* CaPd2Zn2 (space group Fmmm): DFT-r2SCAN volume 18.7 Å³/atom
* ordered In<sub>0.25</sub>Ga<sub>0.75</sub>P (space group P3m1, no. 156): HSE12 calculated smallest direct gap 1.998 eV
* LuHTeSe (space group Pm), on the lattice of YHTeSe: rVV10 lowest optical phonon at the zone centre (negative if imaginary) 24.54 cm⁻¹
* CaPtAs (space group P-6m2, no. 187): MACE-MPA-0 (machine-learned potential) volume 21.4 Å³/atom
* wurtz-stannite Ag<sub>2</sub>ZnSiS<sub>4</sub>: PBEsol+D3 formation energy -0.64 eV/atom
* TaSe<sub>2</sub> (space group R-3m, no. 166): r2SCAN+D3(BJ) density of states within about 0.2 eV of the Fermi level 0.541 states/eV per atom, mean Fermi velocity 4.947 10⁵ m/s
* InSc (space group P4/mmm): DFT-PBEsol elastic Debye temperature 304.0 K
* CaGe (space group Cmcm), -1.5% biaxial strain in the (001) plane: MACE-MPA-0 (machine-learned potential) volume 24.4 Å³/atom
* Ga<sub>2</sub>GeSe (space group I-42d, no. 122): DFT-PBEsol elastic constant C13 41.48 GPa, elastic constant C33 88.87 GPa, elastic constant C44 40.67 GPa, Poisson's ratio (Hill average) 0.264, longitudinal speed of sound in a polycrystal 4.422 km/s, transverse speed of sound in a polycrystal 2.506 km/s
* BaZnGa (space group P4/nmm, no. 129): optB88-vdW (remark: doubtful: the average over energy may be far from the value at the Fermi level itself, and can even change the other way) density of states within about 0.2 eV of the Fermi level 0.612 states/eV per atom
* rutile GeO2 (space group P42/mnm), +2% uniaxial strain along [110], other dimensions held: DFT-PBEsol calculated smallest direct gap 1.366 eV [expt.: unstrained GeO2 (rutile, P42/mnm): band gap 4.68 eV (10 K, optical absorption)]
* ordered Si<sub>0.375</sub>Ge<sub>0.625</sub> (space group Amm2, no. 38): DFT-r2SCAN calculated band gap 0.49 eV